Task: estimate the LDA result for Co1 Ga2 Hf6 in P-62m.
Answer: average volume per atom 18.1 Å³/atom

Task: estimate the MACE-MPA-0 (machine-learned potential) result for CaF2 (calcium difluoride) in P4_2/mnm.
Answer: average volume per atom 16.6 Å³/atom
Experiment gives CaF2 (Fm-3m) a volume of 13.59 Å³/atom (diffraction).

Q: What does sX-LDA give for C14H12N2O4 in P-1 (at 1.5 GPa) (remark: doubtful: the cell's symmetry or starting geometry may have kept it from a lower structure)?
A: The effective mass of electrons is 2.35 m₀.

Q: What does r²SCAN give for Ba2 Ni3 P8 Pt1 in P-4m2?
A: The mass per unit volume is 5.872 g cm⁻³, the nearest-neighbor distance averaged over all atoms is 2.372 Å, the cell length a is 6.578 Å, the length of lattice vector c is 5.841 Å and the average distance from the Pt site to its 4 nearest neighbors is 2.340 Å.

Q: What does r²SCAN give for Cs1 Li2 O4 Rb1 Sn1 in P-1?
A: The effective mass of electrons is 0.46 m₀.

Task: estimate the r²SCAN result for Al5 Ga1 In2 N8 in Cm.
Answer: average volume per atom 11.7 Å³/atom

Q: What does r²SCAN give for Au1 Ga1 Sr2 in Amm2?
A: The mass per unit volume is 6.003 g cm⁻³, the nearest-neighbor distance averaged over all atoms is 2.935 Å, the cell length a is 4.603 Å, the b lattice parameter is 4.775 Å, the length of lattice vector c is 11.12 Å and the average distance from the Ga site to its 2 nearest neighbors is 2.609 Å.

Task: estimate the evGW@r2SCAN result for F4 O2 Rb2 Te1 in I4/m (uniaxial strain ∥ [100]: -1.5%).
Answer: onset of the high-absorption region (α ≥ 10/μm) 9.418 eV, reflectance (589 nm) 2.892 %, n at 589 nm 1.410, k at 589 nm 0.000, n at 193 nm 1.469 and k at 193 nm 0.000

Q: What does SCAN give for V6TeSe in P3?
A: The calculated E_gap is 0.00 eV.

Task: estimate the GGA-PBEsol result for MnFe3Ga4 in P4/mmm.
Answer: elastic stiffness c13 154.5 GPa, elastic stiffness c33 242.2 GPa, elastic stiffness c44 127.7 GPa, highest spin moment of any atom 2.235 μ_B, ν_VRH 0.299 and polycrystalline longitudinal elastic wave velocity v_l 5.833 km/s

Q: What does v2-sregTM give for Mo6 Nb1 Ta1 Ti1 in P312 ((0001) in-plane biaxial strain of -0.75%)?
A: The calculated E_gap is 0.00 eV.

Q: What does GGA-PBEsol give for Fe4 Ni1 Pt1 in Cmmm?
A: The electronic DOS in a window of about ±0.2 eV centered on the Fermi energy is 0.948 states/eV per atom, the DOS spin polarization near E_F is -19.02 % and the highest spin moment of any atom is 2.575 μ_B.

Task: estimate the HSE06 result for F1 Li6 O5 P1 in F-43m.
Answer: mass per unit volume 2.139 g cm⁻³, nearest-neighbor distance averaged over all atoms 1.832 Å, cell length a 8.107 Å and average distance from the F site to its 12 nearest neighbors 2.869 Å

Q: What does HISS give for Cu3 Mo4 in Fmmm (uniaxial strain ∥ [001]: +3.6%)?
A: The calculated E_gap is 0.00 eV.

Task: estimate the r²SCAN result for Ag1 Au1 Ba1 in C2/m (fixed SrAuAg cell).
Answer: electronic DOS in a window of about ±0.2 eV centered on the Fermi energy 0.307 states/eV per atom

Q: What does r2SCAN+SOC give for TaW4Cr4 in I4/mmm (+2% biaxial strain in the (001) plane, other dimensions held)?
A: The electronic DOS in a window of about ±0.2 eV centered on the Fermi energy is 0.494 states/eV per atom.

Q: What does PET-MAD-S 1.6 (machine-learned potential) give for Al2 Mo4 Nb3 in P-3m1 (uniaxial strain ∥ [1-100]: -3%)?
A: The strain energy is 10.07 meV/atom and the stress along the uniaxial loading direction (positive for tension) is -6.707 GPa.

Q: What does GGA-PBEsol give for Na4Y2ScInS8 in C2/m (on the lattice of Na4Y2ScInSe8)?
A: The effective mass of electrons is 0.27 m₀.

Q: What does r²SCAN give for In2Al5P5As2 in R3m?
A: The harmonic mean of the directional hole effective masses is 0.366 m₀.

Task: estimate the GGA-PBEsol result for YbFO orthoferrite (remark: doubtful).
Answer: electronic DOS in a window of about ±0.4 eV centered on the Fermi energy 2.136 states/eV per atom

Task: estimate the LDA result for Pd2NiSi4 in C2/m (-0.8% uniaxial strain along [100]).
Answer: calculated E_gap 0.00 eV

Q: What does GGA-PBEsol give for Ge1 Nb2 O6 in C2/c (fixed Nb2SnO6 cell)?
A: The effective mass of electrons is 1.29 m₀.

Q: What does rev-vdW-DF2 give for As1 Mn1 Na1 in P4/nmm (remark: not the ground state)?
A: The calculated E_gap is 0.00 eV.

Q: What does GGA-PBEsol give for P1 Sb1 Si1 Zn1 in Cc (remark: doubtful)?
A: The static dielectric constant ε_0 is 15.8.

Task: estimate the GGA-PBEsol result for Li2GeO3 (lithium metagermanate) in Cmc2_1.
Answer: static dielectric constant ε_0 6.8
Experimentally, it has a static permittivity of 9.5 (single crystal, SAW substrate).

Task: estimate the GGA-PBEsol result for Fe2Pt in Fd-3m (spins up-up-down-down) (remark: doubtful).
Answer: electronic DOS in a window of about ±0.2 eV centered on the Fermi energy 1.224 states/eV per atom and ΔE vs. the FM-start solution 192.7 meV per Fe atom

Task: estimate the LDA result for VSe (vanadium(II) selenide) in P6_3/mmc (uniaxial strain ∥ [1-100]: +0.8%) (remark: not the ground state).
Answer: electronic DOS in a window of about ±0.2 eV centered on the Fermi energy 1.085 states/eV per atom, avg. Fermi velocity v_F 2.239 10⁵ m/s, DOS spin polarization near E_F 63.11 % and highest spin moment of any atom 2.756 μ_B

Task: estimate the HSE06 result for Hg2 Li1 O4 Tl1 in I-42m.
Answer: heat of formation -0.62 eV/atom

Q: What does r2SCANh give for Hf2Zr2S5Se3 in Pm?
A: The calculated E_g (direct) is 1.391 eV.

Task: estimate the rVV10 result for C20H18F2N2O4 in P-1 (remark: without LO-TO splitting).
Answer: top zone-centre optical mode 3169 cm⁻¹

Task: estimate the r²SCAN result for C2 Li1 Zr3 in P6_3/mmc (fixed MgZr3C2 cell).
Answer: nearest-neighbor distance averaged over all atoms 2.454 Å and average distance from the Li site to its 12 nearest neighbors 3.356 Å

Task: estimate the r²SCAN result for Cd3 Mg1 Te4 in Pc.
Answer: average volume per atom 34.9 Å³/atom